Simulation summary

Crystal & Symmetry & System & Theory & Remark & Result & experimental value \\
\hline
PbSnTe2 & #166 & - & GGA-PBE & - & density 7.109 g/cm3; ⟨dNN⟩ 3.221 Å; unit-cell parameter a 4.576 Å; lattice parameter c 22.45 Å; mean bond length between the Te site and its 6 nearest neighbours 3.238 Å & - \\
geikielite (MgTiO3) & R-3 & - & GGA-PBEsol & - & enthalpy of formation -3.08 eV atom⁻¹ & formation enthalpy -1572.8 kJ/mol (geikelite, 298.15 K) \\
marcasite-type ruthenium diarsenide & #58 & uniaxial strain ∥ [010]: +1.5% & r²SCAN & - & calculated band gap Eg 0.56 eV & unstrained RuAs2 (Pnnm): band gap 0.8 eV (powder, 300 K, optical reflectance) \\
BaSnHf2O6 & #123 & - & DFT-LDA & - & calculated band gap Eg 3.16 eV & - \\
Li2MnCrF7 & #74 & - & PBE+U & - & unit-cell parameter a 7.590 Å; unit-cell parameter b 10.58 Å; lattice parameter c 7.059 Å & - \\
In2GaSb2Bi & Cm & - & PET-MAD-S 1.6 (machine-learned potential) & - & bulk modulus B0 40 GPa & - \\
Hg4S3Se & P3m1 & - & SevenNet-l3i5 (machine-learned potential) & - & frequency of the lowest Γ-point optical mode (negative values denote imaginary frequencies) 19.94 cm^-1 & - \\
Pb2CdAs2 & Cmc21 & +3% shear strain between [100] and [001] & GGA-PBE & - & ⟨dNN⟩ 2.847 Å; minimum first-shell coordination distance d_min of Pb 2.981 Å; maximum distance from Pb to its first-shell neighbors 3.233 Å & - \\
wurtzite ZnSe & P63mc & - & GGA-PBEsol & - & enthalpy of formation -0.66 eV atom⁻¹ & ZnSe (α, F-43m): formation enthalpy -164.5 kJ/mol (298.15 K, vapour pressure) \\
Y2Sc4AlN7 & #107 & - & GGA-PBEsol & - & volume per atom 11.9 Å^3/atom & - \\
InB3N2As2 & Imm2 & - & DFT-LDA & - & harmonic mean of the directional hole effective masses 0.573 mₑ & - \\
Si3Ge3N8 & #146 & - & GGA-PBEsol & - & volume per atom 10.4 Å^3/atom & - \\
gallium(III) antimonide (GaSb) & #129 & cell parameters taken from AlSb & rev-vdW-DF2 & doubtful & electronic density of states near the Fermi level (within about 0.2 eV) 0.465 states/eV per atom; mean magnitude of the group velocity on the Fermi surface 8.439 10⁵ m/s & - \\
SnPtS4 & #12 & (001)-plane biaxial strain: +3%, cell clamped out of plane & optB88-vdW & - & electron band mass 0.46 mₑ & - \\
macedonite (lead(II) titanate) & - & - & HSEsol & - & calculated band gap Eg 2.89 eV & - \\
In2Al2S3Se & #6 & - & GGA-PBEsol & - & minimum first-shell coordination distance d_min of Se 2.631 Å; maximum distance from Se to its first-shell neighbors 2.678 Å & - \\
α-quartz silicon(IV) oxide & #154 & P = 20 GPa & GGA-PBE & - & volume per atom 9.9 Å^3/atom & SiO2 (P3121) at ambient pressure: volume 12.58 Å³/atom (diffraction) \\
t-tellurium & - & uniaxial strain ∥ [0001]: +3.6% & r²SCAN & - & volume per atom 35.9 Å^3/atom & unstrained Te (P3121): volume 34.00 Å³/atom (diffraction) \\
Pb4SSeTe2 & #25 & under biaxial strain of +0.8% in the (010) plane & r²SCAN & - & unit-cell parameter a 4.475 Å; unit-cell parameter b 6.354 Å; lattice parameter c 8.987 Å; density 7.766 g/cm3; ⟨dNN⟩ 3.077 Å; minimum first-shell coordination distance d_min of Se 3.042 Å & - \\
CsCl-type HfRu & - & under biaxial strain of -1% in the (110) plane & MACE-MPA-0 (machine-learned potential) & - & energy difference ΔE with respect to the unstrained lattice 3.484 meV/atom; mean in-plane normal stress in the tension-positive convention -3.309 GPa & - \\
LiVSe2 & R-3m & at 6 GPa & GGA-PBEsol & - & dilatation ΔV/V -8.490 % & - \\
ZnSiO3 & R32 & - & MACE-MPA-0 (machine-learned potential) & - & volume per atom 9.2 Å^3/atom & ZnSiO3 (C2/c): volume 11.05 Å³/atom (diffraction) \\
Cu2CoAl & #164 & - & GGA-PBE & - & unit-cell parameter a 2.630 Å; lattice parameter c 8.371 Å; density 7.052 g/cm3; ⟨dNN⟩ 2.575 Å; minimum first-shell coordination distance d_min of Co 2.565 Å; maximum distance from Co to its first-shell neighbors 2.630 Å & - \\
inverse perovskite Sc3InN & - & - & GGA-PBE & - & enthalpy of formation -1.12 eV atom⁻¹ & - \\